DFT results

1. Mn2Rh3Ge [P-3m1, #164]: r2SCAN μ_0M_s 1.29 T, spin polarization at the Fermi level 46 %
2. Ti2Te2O5F5 [P21/m]: r2SCAN+U+rVV10 μ_0M_s 0.060 T
3. CeCuSn [P63/mmc, #194]: r2SCAN μ_0M_s 0.17 T, spin polarization at the Fermi level 43 % [expt.: saturation moment per atom 0.3333 μB (in a saturating field, 5 K, VSM magnetisation at 80 kOe)]
4. MnWMoO6 [Pc, #7]: r2SCAN+U μ_0M_s 0.34 T
5. CoNi4Rh2Ir [P2/m, #10]: r2SCAN μ_0M_s 0.85 T, spin polarization at the Fermi level -48 %
6. Rb2NaU2O7 [Cmcm]: r2SCAN+U μ_0M_s 0.056 T
7. Tl2VSe2F [P21/m, #11]: r2SCAN μ_0M_s 0.17 T
8. LiPuBi [P63/mmc, #194]: r2SCAN μ_0M_s 0.92 T, spin polarization at the Fermi level 100 %
9. W8Mn [I4/mmm, #139]: r2SCAN μ_0M_s 0.19 T, spin polarization at the Fermi level 32 %
10. Ba2Ag5AmS6 [C2/m, #12]: r2SCAN μ_0M_s 0.21 T, spin polarization at the Fermi level 100 %
11. Eu3B2S6 [C2/c, #15]: r2SCAN μ_0M_s 1.00 T
12. TiNiIrPt [Pmmm, #47]: r2SCAN μ_0M_s 0.15 T, spin polarization at the Fermi level -45 %
13. Rb2InNpBr6 [P21/c, #14]: r2SCAN+U μ_0M_s 0.12 T
14. Y5Ru2In [I4/mcm]: r2SCAN μ_0M_s 0.022 T, spin polarization at the Fermi level 2 %
15. CaMnFeF6 [P42nm, #102]: r2SCAN+U μ_0M_s 0.095 T
16. NaAgPuBr6 [P-31c, #163]: r2SCAN+U μ_0M_s 0.17 T
17. Cs4TlPu3O12 [C2/m, #12]: r2SCAN μ_0M_s 0.097 T
18. HfCrRuGa [F-43m, #216]: r2SCAN μ_0M_s 0.57 T, spin polarization at the Fermi level 100 %
19. Rb2KCdF6 [P-1]: r2SCAN μ_0M_s 0.062 T, spin polarization at the Fermi level -100 %
20. Mn2AsO6 [P42/mnm, #136]: r2SCAN+U μ_0M_s 0.94 T, spin polarization at the Fermi level 100 %
21. elpasolite Cs2NaCeF6: r2SCAN+U μ_0M_s 0.060 T
22. Pd7Zn [Fm-3m, #225]: r2SCAN μ_0M_s 0.11 T, spin polarization at the Fermi level -31 %
23. Y4Rh [Pm, #6]: r2SCAN μ_0M_s 0.073 T, spin polarization at the Fermi level 3 %
24. Ca2YCu [P4mm]: r2SCAN μ_0M_s 0.051 T, spin polarization at the Fermi level 37 %
25. NiAlAm3S7 [P63, #173]: r2SCAN μ_0M_s 0.82 T
26. TlMgVBr6 [C2, #5]: r2SCAN+U+rVV10 μ_0M_s 0.083 T
27. Li4Y3PuTe8 [R-3m, #166]: r2SCAN+rVV10 μ_0M_s 0.13 T
28. Ba2VS3F2 [Pnma, #62]: r2SCAN μ_0M_s 0.063 T
29. Sc5Al4 [P63/mcm]: r2SCAN μ_0M_s 0.041 T, spin polarization at the Fermi level 8 %
30. V2CrNi9 [P4/mmm, #123]: r2SCAN μ_0M_s 0.38 T, spin polarization at the Fermi level 88 %
31. Y6NiAl2 [P-62m]: r2SCAN μ_0M_s 0.15 T, spin polarization at the Fermi level 53 %
32. Ba3ScIr2O9 [P-3m1]: r2SCAN μ_0M_s 0.17 T, spin polarization at the Fermi level -100 %